First-principles data

GGA-PBE run on tetragonal Li4ReO4 (I4/m, tetragonal) finished: formation energy = -1.75 eV atom⁻¹
GGA-PBEsol run on monoclinic SbGa2Al3N6 (Cm, monoclinic) (remark: doubtful: the cells may differ in a second way, such as a distortion that only some of them made, so their differences needn't come from the stated change) finished: formation energy = -0.80 eV atom⁻¹
MACE-MPA-0 (machine-learned potential) run on rhombohedral Ti3NO3 (R-3m, rhombohedral) finished: formation energy = -2.55 eV atom⁻¹
PBE+U run on triclinic SrMn2Ge2O8 (P1, triclinic) finished: formation energy = -2.27 eV atom⁻¹
LDA run on tetragonal Ag2PdH2 (I4/mmm, tetragonal) (remark: doubtful: it includes the strain energy of another functional's geometry) finished: formation energy = 0.02 eV atom⁻¹
GGA-PBEsol run on Ag2Co2AlGaO6 (Pmm2), spins ferromagnetic (remark: doubtful: it includes the strain energy of another functional's geometry) finished: formation energy = -1.15 eV atom⁻¹
GGA-PBE run on MgNd2Ni2 (P4/mbm) finished: formation energy = -0.30 eV atom⁻¹
PBE+U run on orthorhombic MgNi2O3 (Immm, orthorhombic) finished: formation energy = -1.86 eV atom⁻¹
MACE-MPA-0 (machine-learned potential) run on monoclinic HfSi2N4 (Cc, monoclinic) finished: formation energy = -1.15 eV atom⁻¹
r2SCAN+rVV10 run on β-HGaO2 (remark: doubtful: it includes the strain energy of another functional's geometry) finished: formation energy = -1.80 eV atom⁻¹; vs observed: HGaO2 (Pnma): formation enthalpy = -705.1 kJ/mol (powder, from solubility measurements and heat-capacity entropy)
r2SCAN+D3(BJ) run on orthorhombic InB5N3P3 (Amm2, orthorhombic) finished: formation energy = 0.09 eV atom⁻¹
SevenNet-0 (machine-learned potential) run on rhombohedral CdHgSeTe (R3m, rhombohedral) finished: formation energy = -0.36 eV atom⁻¹